Formula  Symmetry  System  observed  Functional  Calculated E_g (direct) [eV]
W2MoSi6  C222  +1.5% uniaxial strain along [100]  -  hybrid DFT (HSE06)  1.003
Al2S3  R-3c  -  Al2S3 (P61): band gap = 4.1 eV  HSE06@PBE  3.658
SiS2  P21/c  -  -  PBEsol+D3(BJ)  2.989
ZrS2  P-3m1  -2.25% biaxial strain in the (0001) plane, other dimensions held  -  HSE06@PBE  2.350
NaTlH4N2  Pm  at 3 GPa  -  HSE06@PBE  1.822
HfSi3O8  P3  -  -  HSE06@PBE  6.769
GaBNAs  P-6m2  at p = 1 GPa  -  HSE06@PBE  1.058
ordered Ge0.25Si0.75O2  C2/m  -  -  HSE06@PBE  5.759
zinc-blende AlAs  F-43m  -  smallest direct gap = 2.9 eV (zinc blende, photoresponse of surface barrier contact)  GW (G0W0@PBE)  3.128
Ge3S2Se  I4/mmm  -  -  LAK  0.594
InP  -  under +1.2% shear between [110] and [001]  unstrained InP (F-43m): band gap = 1.34 eV (298 K)  GW (G0W0@PBE)  1.167
orthorhombic ZnGeN2  Pna21  -3% biaxial strain in the (001) plane  unstrained ZnGeN2 (Pna21): band gap = 3.4 eV (direct)  HSE06@PBE  3.241
GeSc2SeTe3  Imm2  -  -  HSEsol  0.816
rutile HfO2  -  biaxially strained by +3.6% in the (001) plane  unstrained HfO2 (monoclinic, P21/c): smallest direct gap = 5.61 eV (powder, 300 K, diffuse reflectance)  DFT (LDA)  3.619
BaNCTeCl  P21/m  +2.4% biaxial strain in (100), no Poisson relaxation  -  HSE06@PBE  3.734
HfGeO4  Cmmm  -  -  PW91  1.447